Simulation summary

hexagonal YGaO$_{3}$ in P6$_{3}$cm
functional: WC
calculated widest gap near the Fermi level: 3.021 eV
calculated gap between filled and empty levels: 3.021 eV

In$_{2}$S$_{3}$ in P$\bar{1}$, phosphorus incorporated on the sulfur sublattice (site 1 of 3), 1/18 substitution
functional: hybrid DFT (HSE06)
remark: doubtful: the run may have ended in a false, metastable or unconverged electronic or spin state
calculated widest gap near the Fermi level: 1.550 eV
calculated gap between filled and empty levels: 0.000 eV
net spin moment of the cell: 0.000 μB
largest spin moment on one atom: 0.000 μB
lab value: undoped In2S3 (β, I41/amd): band gap 2.0 eV (direct)

tetragonal scheelite BiVO$_{4}$
functional: hybrid DFT (HSE06)
calculated widest gap near the Fermi level: 3.414 eV
calculated gap between filled and empty levels: 3.414 eV

CdTiO$_{3}$ in Pmc2$_{1}$, vanadium incorporated on the titanium sublattice, 1/8 substitution
functional: PBEsol0
remark: doubtful
calculated widest gap near the Fermi level: 3.410 eV
lab value: undoped CdTiO3 (Pnma): band gap 2.8 eV (powder, diffuse reflectance)

LiBaAs in P-6m2
functional: hybrid DFT (HSE06)
calculated widest gap near the Fermi level: 1.231 eV
calculated gap between filled and empty levels: 1.231 eV

Al$_{5}$P$_{4}$As in Cm, neutral aluminum monovacancy (site 1 of 5), 50 atoms per supercell
functional: hybrid DFT (HSE06)
remark: doubtful: the run may have ended in a false, metastable or unconverged electronic or spin state
calculated widest gap near the Fermi level: 0.985 eV
calculated gap between filled and empty levels: 0.385 eV
net spin moment of the cell: 1 μB
largest spin moment on one atom: 0.319 μB

Ba$_{4}$N$_{2}$FBr in R$\bar{3}$m, sulfur incorporated on the nitrogen sublattice, 1/8 substitution
functional: hybrid DFT (HSE06)
calculated widest gap near the Fermi level: 1.616 eV
calculated gap between filled and empty levels: 0.000 eV

SrMoO$_{4}$ in C2/c, zirconium incorporated on the molybdenum sublattice, 1/4 substitution
functional: LAK
calculated widest gap near the Fermi level: 2.835 eV
calculated gap between filled and empty levels: 0.790 eV

KNaTl$_{2}$O$_{2}$ in Cm, zinc incorporated on the thallium sublattice (site 1 of 2), 1/12 substitution
functional: r2SCAN+rVV10
calculated widest gap near the Fermi level: 0.856 eV
calculated gap between filled and empty levels: 0.391 eV

Cu2AlBS4 in I-4, Zn substituting for Al, 1 in 4
functional: hybrid DFT (HSE06)
calculated widest gap near the Fermi level: 2.978 eV
calculated gap between filled and empty levels: 0.000 eV

cotunnite HfO$_{2}$, cadmium incorporated on the hafnium sublattice, 1/8 substitution
functional: DFT (r2SCAN)
calculated widest gap near the Fermi level: 3.954 eV
calculated gap between filled and empty levels: 0.000 eV
lab value: undoped HfO2 (phase not stated): band gap 5.8 eV (approximate value)

In$_{3}$GaSb$_{4}$ in Pmm2, neutral antimony interstitial, 32 atoms per supercell
functional: hybrid DFT (HSE06)
calculated widest gap near the Fermi level: 0.350 eV
calculated gap between filled and empty levels: 0.000 eV

In2Si2O7 in C2/m, V substituting for In, 1 in 6
functional: DFT (r2SCAN)
remark: doubtful
calculated widest gap near the Fermi level: 2.035 eV

MgZn$_{3}$S$_{2}$Se$_{2}$ in P3m1
functional: HISS
calculated widest gap near the Fermi level: 2.968 eV
calculated gap between filled and empty levels: 2.968 eV

Cs$_{2}$Al$_{2}$P$_{2}$O$_{9}$ in P$\bar{1}$, silicon incorporated on the aluminum sublattice, 1/4 substitution
functional: r2SCAN+D3(BJ)-ATM
remark: doubtful: the cell isn't fully relaxed
calculated widest gap near the Fermi level: 5.500 eV
calculated gap between filled and empty levels: 0.000 eV

ScInGa$_{2}$N$_{4}$ in C2/m, neutral gallium monovacancy, 32 atoms per supercell
functional: DFT (r2SCAN)
remark: doubtful: the moment doesn't fit the electron count, so bands are partly filled on this k-mesh
calculated widest gap near the Fermi level: 1.872 eV
calculated gap between filled and empty levels: 0.000 eV

low cristobalite (SiO$_{2}$), iridium incorporated on the silicon sublattice, 1/8 substitution
functional: hybrid DFT (HSE06)
calculated widest gap near the Fermi level: 2.811 eV
calculated gap between filled and empty levels: 2.811 eV
net spin moment of the cell: 3 μB
lab value: undoped SiO2 (hexagonal, P3121): band gap 8.9 eV (direct)

Zr$_{3}$Ge$_{2}$SiN$_{8}$ in Imm2, indium incorporated on the zirconium sublattice (6-fold site), 1/6 substitution
functional: HSE03
remark: doubtful
calculated widest gap near the Fermi level: 1.336 eV
net spin moment of the cell: 0.500 μB
largest spin moment on one atom: 0.119 μB

Hf$_{4}$ZrS$_{2}$Se$_{8}$ in P3m1
functional: HSE06+D3(BJ)
calculated widest gap near the Fermi level: 0.782 eV
calculated gap between filled and empty levels: 0.782 eV

AgCd$_{2}$AlSe$_{4}$ in I$\bar{4}$2m, neutral krypton at an interstitial site, 32 atoms per supercell
functional: DFT (r2SCAN)
calculated widest gap near the Fermi level: 0.874 eV
calculated gap between filled and empty levels: 0.874 eV

Mg$_{2}$AgO$_{6}$I in R3, neutral iodine-on-magnesium antisite (site 1 of 2), 40 atoms per supercell
functional: DFT (r2SCAN)
calculated widest gap near the Fermi level: 1.572 eV
calculated gap between filled and empty levels: 0.294 eV

Cu2ZnGeTe4 in I-42m, Si substituting for Ge, 1 in 4
functional: hybrid DFT (HSE06)
calculated widest gap near the Fermi level: 0.463 eV
calculated gap between filled and empty levels: 0.463 eV

NaNiSO4F in C2/c
functional: WC
remark: not the ground state; doubtful
calculated widest gap near the Fermi level: 1.945 eV

Rb2PdSe2 in Immm, neutral Pd interstitial, 35-atom cell
functional: hybrid DFT (HSE06)
calculated widest gap near the Fermi level: 1.406 eV
calculated gap between filled and empty levels: 1.406 eV